{"formula": "intermetallic Ba2MgPt2Zn", "sg": "P-4m2, tetragonal", "xc": "DFT (r2SCAN)", "volumetric mass density [g/cc]": 8.03, "decomposition energy (negative if stable) [meV per atom]": 23, "atomization energy per atom [eV/atom]": 3.83, "density of states at the Fermi energy [per eV per atom]": 0.24}
{"formula": "CaLiLuMg3N4", "sg": "Pc, monoclinic", "xc": "hybrid DFT (HSE06)", "computed bandgap energy [eV]": 3.47}
{"formula": "Al4B32BaGe2W30", "sg": "Cmmm, orthorhombic", "case": "(001) facet", "xc": "DFT (r2SCAN)", "γ_surf [J/m²]": 0.86}
{"formula": "Ti6C5 (titanium carbide)", "sg": "P3112, trigonal", "xc": "DFT (r2SCAN)", "volumetric mass density [g/cc]": 4.72, "decomposition energy (negative if stable) [meV per atom]": -23, "atomization energy per atom [eV/atom]": 7.00, "density of states at the Fermi energy [per eV per atom]": 0.27}
{"formula": "Zr3SiC2", "sg": "P63/mmc", "case": "(10-10) surface", "xc": "DFT (r2SCAN)", "γ_surf [J/m²]": 1.84}
{"formula": "intermetallic PtAu2", "sg": "P-3m1, trigonal", "xc": "DFT (r2SCAN)", "volumetric mass density [g/cc]": 19.56, "decomposition energy (negative if stable) [meV per atom]": 12, "atomization energy per atom [eV/atom]": 4.16, "density of states at the Fermi energy [per eV per atom]": 0.41}
{"formula": "T′-CuLa2O4", "xc": "a learned potential, Reuss's bound at 300 K, on a structure that the potential relaxed and DFT didn't", "Reuss bulk modulus at room temperature from a machine-learning interatomic potential [GPa]": 135.5, "experimental value": "CuLa2O4 (Cmce): bulk modulus = 122 GPa (ceramic, corrected to zero porosity)"}
{"formula": "Pt2SeS", "sg": "P-4", "xc": "hybrid DFT (HSE06)", "cell volume per atom [Å^3/atom]": 18.4}
{"formula": "Al2GeMgP4", "sg": "Pmn21, orthorhombic", "xc": "DFT (r2SCAN)", "bulk modulus B_0 [GPa]": 81}
{"formula": "FeCoB (iron cobalt boride)", "sg": "P4/mbm, tetragonal", "case": "(101) facet", "xc": "DFT (r2SCAN)", "E_vac − E_F [eV]": 4.34}
{"formula": "Ni4SnGe (nickel tin germanide)", "sg": "P21/m, monoclinic", "case": "(10-1) facet, treated as non-magnetic", "xc": "DFT (r2SCAN)", "γ_surf [J/m²]": 1.29}
{"formula": "Ac4O5S3Sr2", "sg": "R-3m, rhombohedral", "xc": "DFT (r2SCAN)", "cell volume per atom [Å^3/atom]": 22.1}
{"formula": "Rb3Mg2Cl7", "sg": "I4/mmm", "xc": "r2SCAN+rVV10", "net magnetic moment μ [Bohr magnetons per atom]": 0.00}
{"formula": "B8C4Nb3Ti5", "sg": "R-3m, rhombohedral", "xc": "DFT (r2SCAN)", "volumetric mass density [g/cc]": 5.71, "decomposition energy (negative if stable) [meV per atom]": 7, "atomization energy per atom [eV/atom]": 7.08, "density of states at the Fermi energy [per eV per atom]": 0.23}
{"formula": "ZnAl2Se4", "sg": "I-4", "xc": "r2SCAN+rVV10", "cell volume per atom [Å^3/atom]": 23.8, "experimental value": "volume = 23.58 Å³/atom (diffraction)"}
{"formula": "GaNb3O9 (gallium niobium oxide)", "sg": "Pmc21, orthorhombic", "xc": "DFT (r2SCAN)", "net magnetic moment μ [Bohr magnetons per atom]": 0.00}
{"formula": "N14O6Si17", "sg": "P21, monoclinic", "xc": "DFT (r2SCAN)", "cell volume per atom [Å^3/atom]": 12.5}
{"formula": "TaNbMo2B4 (tantalum niobium molybdenum boride)", "sg": "Pm, monoclinic", "xc": "DFT (PBEsol)", "heat of formation [eV/atom]": -0.71}
{"formula": "Tb2Al2Si3 (terbium aluminum silicide)", "sg": "R-3m, rhombohedral", "case": "elements: metals", "xc": "DFT (r2SCAN)", "minimum site-exchange energy of two unlike atoms [eV]": 1.68}
{"formula": "As8Ge6MgZn2", "sg": "P4332, cubic", "case": "neutral Zn vacancy, Zn-rich growth conditions", "xc": "DFT (r2SCAN)", "formation energy E_f [eV]": 2.49}
{"formula": "Eu2Pd6Si (europium palladium silicide)", "sg": "R-3m, rhombohedral", "xc": "DFT (r2SCAN)", "remark": "the magnetic order is undecided", "net magnetic moment μ [Bohr magnetons per atom]": 1.51}
{"formula": "TaCr2", "sg": "Fd-3m", "xc": "DFT (PBEsol)", "heat of formation [eV/atom]": -0.12, "experimental value": "formation enthalpy = -26.99 kJ/mol (298 K, heat capacity combined with earlier thermochemical measurements)"}
{"formula": "BCNb2", "sg": "Cmcm, orthorhombic", "xc": "r2SCAN+rVV10", "heat of formation [eV/atom]": -0.75}
{"formula": "intermetallic SrPdIn2", "sg": "Cmcm, orthorhombic", "case": "(170) facet", "xc": "DFT (r2SCAN)", "γ_surf [J/m²]": 0.73}
{"formula": "ScNiGe (scandium nickel germanide)", "sg": "Pnma, orthorhombic", "xc": "DFT (r2SCAN)", "volumetric mass density [g/cc]": 6.34, "decomposition energy (negative if stable) [meV per atom]": -59, "atomization energy per atom [eV/atom]": 5.04, "density of states at the Fermi energy [per eV per atom]": 0.43}
{"formula": "Nb4PdPt8Au2", "sg": "Cm", "case": "(001) surface", "xc": "DFT (r2SCAN)", "γ_surf [J/m²]": 1.06}
{"formula": "YMg3(AsO4)(SO4)3", "sg": "P-4m2", "xc": "a hybrid's calculation of manganese's light (HSE06 ΔSCF on r2SCAN+U's structure, scaled to measurement)", "Mn²⁺ photoluminescence (PL) energy [eV]": 2.58}
{"formula": "CoRhGa2", "sg": "P4/mmm", "xc": "DFT (r2SCAN)", "heat of formation [eV/atom]": -0.45}
{"formula": "intermetallic RuCu", "sg": "R-3m, rhombohedral", "xc": "DFT (r2SCAN)", "computed bandgap energy [eV]": 0.00}
{"formula": "Ba3Cu2In2O5Se2", "sg": "I4/mmm, tetragonal", "case": "(101) facet", "xc": "DFT (r2SCAN)", "remark": "may be polar", "γ_surf [J/m²]": 0.78}
{"formula": "CsRbSi2Te4", "sg": "Fmm2, orthorhombic", "xc": "DFT (r2SCAN)", "computed bandgap energy [eV]": 1.95}
{"formula": "chalcopyrite AlLiTe2", "case": "(101) facet, against: water", "xc": "band alignment in G0W0 (on r2SCAN's bands)", "remark": "from the mean of two faces 0.9 eV apart; about 0.3 eV less on a face of like energy", "G0W0 driving force for photocatalytic hydrogen evolution at pH 7 [eV]": 1.16, "limiting overpotential available for splitting neutral water at the most stable facet from one-shot GW [eV]": 1.16}